Computed values

Q: What does r²SCAN+rVV10 give for CuLa2CsSe6 (C2/c)?
A: The V/N is 29.5 Å³ per atom.

Q: What does r²SCAN+U give for V2MnCdO6 (C2/m)?
A: The V/N is 15.4 Å³ per atom.

Task: estimate the r2SCAN result for Eu2BN2I (C2/m).
Answer: V/N 23.7 Å³ per atom

Q: What does r²SCAN+rVV10 give for AgVCl6 (R-3)?
A: The V/N is 21.9 Å³ per atom.

Task: estimate the r2SCAN result for AlB2-type NbB2.
Answer: V/N 9.2 Å³ per atom

Task: estimate the LDA result for SbBO3 (Pna2_1).
Answer: V/N 12.7 Å³ per atom

Q: What does PBE give for Al4Cu9Pt3 (P-43m)?
A: The V/N is 13.2 Å³ per atom.

Task: estimate the r2SCAN result for Al5MoTi4 (P4/m).
Answer: V/N 15.8 Å³ per atom

Task: estimate the PBEsol result for AlLiNa2H6 (Fm-3m).
Answer: V/N 9.7 Å³ per atom

Q: What does r2SCAN give for VNbLiF6 (P4_2nm)?
A: The V/N is 12.2 Å³ per atom.

Q: What does r2SCAN give for Mg3LaAs3 (R3m)?
A: The V/N is 23.7 Å³ per atom.

Q: What does r2SCAN give for URhC2 (Pmmn) (no spin)?
A: The V/N is 12.3 Å³ per atom.

Q: What does r2SCAN give for Ga8CoV (Fd-3m)?
A: The V/N is 17.7 Å³ per atom.

Task: estimate the r²SCAN+rVV10 result for Cd3K2Te4 (Ibam).
Answer: V/N 34.8 Å³ per atom

Task: estimate the r2SCAN result for GaAg4Tm (P6_3mc).
Answer: V/N 18.5 Å³ per atom

Task: estimate the PBE result for Cu2ZnSnS4 (I-4).
Answer: V/N 20.4 Å³ per atom
In experiments on it, the volume is 20.02 Å³/atom (293 K, diffraction).